DFT results

According to r2SCAN+rVV10, the neutral Cl self-interstitial (Cl_i) in MgMnBi2S4Cl2 (space group C2/m, No. 12) (30-atom cell, from the pure elements) (remark: not the ground state) has an E_form of 1.04 eV.
According to GGA-PBEsol, ordered Ba0.5Sr0.25Ca0.25S (space group Cmmm, No. 65) has an E_f of -2.10 eV per atom.
According to vdW-DF-C09, Mg2Pd5Ag5 (space group C2/m, No. 12) has a DOS near E_F (about ±0.4 eV) of 0.336 states/eV per atom.
According to HSE03, the (010) surface of MgHgSe2 (space group Cm) (8.6 Å film) has a computed lowest direct band-gap energy E_dir of 2.118 eV.
At the TASK level, Fe-site Co (CoFe) in UFeAs2 (space group P4/nmm, No. 129) (25% Co) (remark: doubtful: the cells may be in different spin or electronic states, so their differences needn't come from the stated change) shows a DOS near E_F (about ±0.4 eV) of 1.078 states/eV per atom, a degree of spin polarisation around E_F of 17.30 %, a M_tot per cell of 10.78 μB and a maximum site-projected spin moment of 2.195 μB.
At the r2SCAN+D3(BJ) level, 3C-SiC (space group F-43m, No. 216) shows a computed maximum gap around the Fermi energy of 1.707 eV and a computed HOMO-LUMO energy gap ΔE_HL of 1.707 eV. In experiments on it, the band gap is 2.4 eV (cubic 3C zincblende).
At the HSE level, the neutral Ti self-interstitial (Ti_i) in ordered Hf0.5Ti1.5Ga (space group Pmc2_1, No. 26) (24-atom cell) shows a DOS near E_F (about ±0.4 eV) of 0.626 states/eV per atom.
At the HSE level, Te-site Se (SeTe) in Y6ZnTe2 (space group P-62m, No. 189) (1 in 6) shows a substitution energy E_sub of -0.04 eV.
At the r2SCAN+rVV10 level, CrRh2Pt (space group P4/mmm) shows a DOS near E_F (about ±0.4 eV) of 1.026 states/eV per atom, a degree of spin polarisation around E_F of 33.34 % and a maximum site-projected spin moment of 2.792 μB.
At the GGA-PBEsol level, a neutral Sc vacancy (VSc) in La2YSc (space group Cm, No. 8) (36-atom cell) shows a mean radial displacement of the defect's first coordination shell (positive outward) of -0.004 Å and a maximum atomic displacement in the host lattice of 0.190 Å.
At the r²SCAN level, Nb-site Sb (SbNb) in Ta6Nb2CN3 (space group P2/m, No. 10) (1 in 4) shows a DOS near E_F (about ±0.4 eV) of 0.442 states/eV per atom.
At the GGA-PBEsol level, Se-site Br (BrSe) (site 2 of 2) in ScInSe2 (space group R3m, No. 160) (1 in 14) shows a substitution energy E_sub of -0.10 eV.
At the HSE level, the Pd3In2As (010) surface (space group Cmc2_1, No. 36) (10.2 Å film) shows a work function Φ of 4.44 eV.
At the mTASK level, the Ru2CoAl3 (101) surface (space group P4/mmm, No. 123) (8.4 Å film) shows a magnetic moment per atom of 0.28 Bohr magnetons per atom.
According to r²SCAN, a neutral Ti vacancy in TiFe2Al (space group P4/mmm) (32-atom cell) (remark: doubtful) has a mean radial displacement of the defect's first coordination shell (positive outward) of -0.259 Å and a maximum atomic displacement in the host lattice of 0.260 Å.
According to GGA-PBEsol, Y2Ru4BCP2 (space group C2/m, No. 12) has an E_f of -0.75 eV per atom.